formula & space group & method & result & observed \\
\hline
CsCl-type AuMg & - & PET-OMAD-S (machine-learned potential) & polycrystalline P-wave velocity 3.463 km s⁻¹; polycrystalline transverse sound velocity 1.726 km s⁻¹; Debye temperature Θ$_D$ from the average sound velocity 223.2 K & - \\
beta-elemental tin & I4$_1$/amd, no. 141 & r2SCAN meta-GGA & cell volume per atom 28 Å^3/atom & volume = 27.06 Å³/atom (298 K, diffraction) \\